{"formula": "Sr2NiMoO6", "sg": "Fm-3m", "xc": "LDA+U", "largest atomic spin magnetic moment [Bohr magnetons]": 1.751, "experiment": "Sr2NiMoO6 (I4/m): ordered moment = 1.92 μB (for Ni, 2 K, neutron powder diffraction)"}
{"formula": "CsGaS2-mC16", "sg": "C2/c", "case": "under uniaxial strain of +1% in the [010] direction", "xc": "mBJ", "theoretical energy gap [eV]": 4.46}
{"formula": "indium cobalt fluoride In2CoF4", "sg": "I4/mmm", "xc": "PET-OMat-S (machine-learned potential)", "remark": "without LO-TO splitting", "highest optical phonon frequency at Γ [1/cm]": 381}
{"formula": "ordered Sn0.5Ge0.4Si0.1", "sg": "Cm", "xc": "GFN1-xTB (tight binding)", "G_Hill [GPa]": 23.12, "polycrystalline Young's modulus (Hill) [GPa]": 62.01, "Poisson's ratio from the Hill-averaged bulk and shear moduli": 0.341, "estimated Vickers hardness (empirical correlation) [GPa]": 3.491, "polycrystalline longitudinal sound velocity [km s⁻¹]": 4.207, "vt (polycrystal) [km s⁻¹]": 2.067}
{"formula": "WGeSi2O8", "sg": "P3m1", "xc": "DFT-PBE", "heat of formation [eV per atom]": -1.98}
{"formula": "TaNb3Co12", "sg": "Pmm2", "case": "-3.6% uniaxial strain along [010]", "xc": "SevenNet-0 (machine-learned potential)", "cell volume per atom [Å^3/atom]": 12.0}
{"formula": "molybdenum rhenium tin sulfide MoReSn2S8", "sg": "Pmm2", "case": "under uniaxial strain of +1% in the [001] direction, other dimensions fixed", "xc": "LAK", "D(E) averaged from about 0.4 eV below to about 0.4 eV above EF [states/eV per atom]": 0.257}
{"formula": "SnGe2C3", "sg": "Cm", "xc": "PET-MAD-S 1.6 (machine-learned potential)", "compression modulus [GPa]": 163}
{"formula": "TaAs", "sg": "P-6m2", "xc": "DFT (LDA)", "frequency of the lowest Γ-point optical mode (negative values denote imaginary frequencies) [1/cm]": 252.4}
{"formula": "lanthanum lutetium titanium oxide LaLuTi2O6", "sg": "I-42m", "xc": "DFT (r2SCAN)", "cell volume per atom [Å^3/atom]": 11.7}
{"formula": "Hf2Si3C4Ge", "sg": "R3m", "case": "+1.5% biaxial strain in the (0001) plane", "xc": "rev-vdW-DF2", "D(E) averaged from about 0.2 eV below to about 0.2 eV above EF [states/eV per atom]": 0.172, "strain energy [meV atom⁻¹]": 6.117, "mean in-plane normal stress in the tension-positive convention [GPa]": 4.707}
{"formula": "lanthanum niobate", "sg": "P2/c", "xc": "MACE-MPA-0 (machine-learned potential)", "cell volume per atom [Å^3/atom]": 14.1, "experiment": "LaNbO4 (C2/c): volume = 13.85 Å³/atom (diffraction)"}
{"formula": "GeGa2Te4", "sg": "I-4m2", "xc": "DFT-PBE", "remark": "doubtful: it includes the strain energy of another functional's geometry", "heat of formation [eV per atom]": -0.12}
{"formula": "ordered AlSb0.5As0.5", "sg": "Ima2", "xc": "PET-OMAD-S+D3(BJ) (machine-learned potential)", "compression modulus [GPa]": 62}
{"formula": "BaSrTi2O6", "sg": "Amm2", "case": "at 6 GPa", "xc": "DFT-PBEsol", "lattice parameter along the a axis [Å]": 7.785, "unit-cell edge length b [Å]": 5.508, "cell parameter along the c axis [Å]": 5.508, "density [g/cc]": 5.860, "⟨dNN⟩ [Å]": 2.093, "shortest bond length from Sr to its first coordination sphere [Å]": 2.708}
{"formula": "indium(III) selenide", "case": "sheet", "xc": "DFT-PBE", "electron affinity (EA) [eV]": 5.69}